DFT results

Compound & Symmetry & Case & Theory & Remark & Result & experiment \\
\hline
CuAu-ordered Ga2PAs & P-4m2 & - & GW (G0W0 from LDA) & - & computed Eg (direct) 1.604 eV & GaP0.5As0.5 (alloy, F-43m): smallest direct gap = 2.04 eV (polycrystal, 1e+17 carriers per cm³, 300 K, electroreflectance) \\
LuPdGa2 & Cmmm & - & DFT-r2SCAN & - & N(E) within ~0.2 eV of EF 0.468 states/eV per atom & - \\
zincblende SiGe & - & ε_biax = -0.8% in the (110) plane & DFT-PBEsol & - & D_calc 3.986 g/cm³; mean distance to the closest neighbouring atom 2.384 Å; smallest first-neighbour distance of germanium 2.384 Å; longest Ge–neighbour distance in the first coordination sphere 2.393 Å; relative change in the (110) interplanar spacing 0.393 % & - \\
In3Ga4As3Sb4 & R3m & - & MACE-MPA-0+D3(BJ) (machine-learned potential) & - & B0 52 GPa & - \\
HfZrO4 & P-4m2 & +3% biaxial strain parallel to (100), zero out-of-plane strain & GW (G0W0 from PBE) & - & computed Eg (direct) 5.848 eV & - \\
In3Ga & Cmmm & at a pressure of 4 GPa & DFT (LDA) & - & N(E) within ~0.2 eV of EF 0.400 states/eV per atom & - \\
Mg3Zn2O5 & C2/m & ε_biax = +0.8% in the (001) plane & DFT-PBE & doubtful & harmonic mean of the directional hole effective masses 0.999 m0 & - \\
Sn2S3Se & Pmc21 & +2% strain along the [010] axis, no transverse cell relaxation & HSE06@PBE & - & computed Eg (direct) 1.599 eV & - \\
CsVBr3 & P63/mmc & ε_biax = +1.5% in the (0001) plane & DFT-PBEsol & - & magnetic moment per atom 0.60 μ_B/atom & - \\
Al2InGaO6 & R3 & ε_biax = +2% in the (0001) plane & DFT-PBE & - & relative change in the (0001) interplanar spacing -1.220 % & - \\
TaTi3Si3Ge & Pm & - & optB86b-vdW & doubtful: it includes the strain energy of another functional's geometry & E_f -0.63 eV/atom & - \\
C11b Ti2Pd & - & - & DFT-PBE & - & atomic volume 16.2 A^3/atom & volume = 16.00 Å³/atom (diffraction) \\
WVS2Se2 & P3m1 & ε_biax = +1% in the (0001) plane & PBE+D3(BJ) & - & atomic volume 18.5 A^3/atom & - \\
GaAlNAs & R3m & ε_biax = -0.75% in the (0001) plane & PET-OMAD-S (machine-learned potential) & - & atomic volume 16.3 A^3/atom & - \\
Al2CTe & R3m & - & SevenNet-l3i5 (machine-learned potential) & - & E_f -0.06 eV/atom & - \\
Fe3PtNi4 & P4/mmm & +1% strain along the [001] axis, no transverse cell relaxation & MACE-MPA-0 (machine-learned potential) & - & E_strain 1.191 meV/atom; uniaxial stress (tension positive) 3.171 GPa & - \\
CdCu3Sn2O8 & Imm2 & - & DFT-PBEsol & - & N(E) within ~0.4 eV of EF 0.450 states/eV per atom; DOS spin polarization near EF 12.11 %; largest local magnetic moment (spin contribution) 0.338 μB & - \\
Li2TaNbO6 & C2 & +1% uniaxial strain along [010] & DFT-PBEsol & - & electron effective mass 1.84 m0 & - \\
Ag3Cu3Sn2 & Pm & +1.6% uniaxial strain along [001] & PET-OMat-S (machine-learned potential) & - & E_strain 0.624 meV/atom; uniaxial stress (tension positive) 0.715 GPa & - \\
KAgTe & P4/nmm & +1.5% strain along the [100] axis, no transverse cell relaxation & DFT-PBEsol & without LO-TO splitting & highest optical phonon frequency at Γ 131 cm⁻¹ & - \\
CuIn3 & C2/m & - & DFT-PBEsol & - & E_f 0.08 eV/atom & - \\
ScYN2 & P4/mmm & - & PET-OMat-S (machine-learned potential) & without LO-TO splitting & highest optical phonon frequency at Γ 507 cm⁻¹ & - \\
SnGe2SiO8 & Pmm2 & - & rigid-ion Morse (force field) & - & frequency of the highest optical mode at Γ in the computed cell 1000 cm⁻¹; energy relative to the Imm2 ordering 2.727 meV/atom & - \\
Ti2SiGeN4O2 & P1 & - & DFT-PBEsol & - & cell parameter a 5.164 Å; lattice parameter b 5.668 Å; cell length c 5.688 Å; D_calc 3.192 g/cm³; mean distance to the closest neighbouring atom 1.756 Å; smallest first-neighbour distance of silicon 1.649 Å & - \\